formula & space group & theory & density [g/cm³] & mean distance to the nearest neighbour [Å] & lattice constant a [Å] & lattice constant c [Å] & mean distance from the S site to its first shell of neighbours [Å] & experimental value \\
\hline
Bi2OS2 & P4/nmm & PBE+D3(BJ) & 7.659 & 2.508 & 3.950 & 13.84 & 2.755 & a = 3.961, c = 13.802 Å (tetragonal layered, CeOBiS2 type, 300 K, synchrotron powder XRD) \\